PET-OMat-S (machine-learned potential) gives NiPdW (Cmcm, No. 63) (remark: without LO-TO splitting) a highest phonon wavenumber at q = 0 (without LO–TO splitting) of 263 cm^-1.
DFT-LDA predicts that 2H beta-gallium selenide (remark: without LO-TO splitting) has a highest phonon wavenumber at q = 0 (without LO–TO splitting) of 316 cm^-1. In the lab, GaSe (P63/mmc) shows a highest zone-centre phonon of 306.4 cm⁻¹ (hexagonal layered (beta), single crystal, Raman scattering).
rVV10 gives graphite (carbon) (P6_3/mmc, No. 194) (+2% uniaxial strain along [1-100], other dimensions held) (remark: doubtful; without LO-TO splitting) a highest phonon wavenumber at q = 0 (without LO–TO splitting) of 1530 cm^-1. As measured, unstrained C (graphite, P63/mmc) has a highest zone-centre phonon of 1588 cm⁻¹ (E2u intralayer mode, IR active, infrared reflectance).
DFT (PBEsol) predicts that ZnAuPtTi (I-4m2, No. 119) (remark: without LO-TO splitting) has a highest phonon wavenumber at q = 0 (without LO–TO splitting) of 203 cm^-1.
PET-OMat-S+D3(BJ) (machine-learned potential) gives antimony(III) oxyfluoride (P2_1, No. 4) (remark: without LO-TO splitting) a highest phonon wavenumber at q = 0 (without LO–TO splitting) of 634 cm^-1.
DFT (PBEsol) predicts that rhombohedral bismuth (+0.8% biaxial strain in the (11-20) plane) (remark: without LO-TO splitting) has a highest phonon wavenumber at q = 0 (without LO–TO splitting) of 98 cm^-1. In the lab, unstrained Bi (rhombohedral, R-3m) shows a highest zone-centre phonon of 90 cm⁻¹ (single crystal, 300 K, Raman scattering).
HSE06 hybrid DFT predicts that vanadium dioxide(R) (+0.75% biaxial strain in the (110) plane) (remark: doubtful: the result may have an error that comes from the set-up or the analysis; without LO-TO splitting) has a highest phonon wavenumber at q = 0 (without LO–TO splitting) of 784 cm^-1. Experiment gives unstrained VO2 (low-temperature phase, P21/c) a highest zone-centre phonon of 710 cm⁻¹ (infrared-active, E perpendicular to a_m, infrared spectroscopy).
MACE-MPA-0 (machine-learned potential) gives AuBa2P (Fm-3m, No. 225) (remark: without LO-TO splitting) a highest phonon wavenumber at q = 0 (without LO–TO splitting) of 126 cm^-1.
DFT (PBEsol) gives NaPtO6I (P312) (remark: without LO-TO splitting) a highest phonon wavenumber at q = 0 (without LO–TO splitting) of 651 cm^-1.
r2SCAN meta-GGA gives YRuIr (Imma) (+1.5% biaxial strain in the (001) plane) (remark: without LO-TO splitting) a highest phonon wavenumber at q = 0 (without LO–TO splitting) of 228 cm^-1.
PET-OMat-S (machine-learned potential) predicts that ordered Cd0.25Mg0.75Te (Pmm2, No. 25) (remark: without LO-TO splitting) has a highest phonon wavenumber at q = 0 (without LO–TO splitting) of 265 cm^-1.
rVV10 gives copper metasilicate (Pmma, No. 51) (+1% biaxial strain in the (001) plane) (remark: not the ground state; without LO-TO splitting) a highest phonon wavenumber at q = 0 (without LO–TO splitting) of 1021 cm^-1.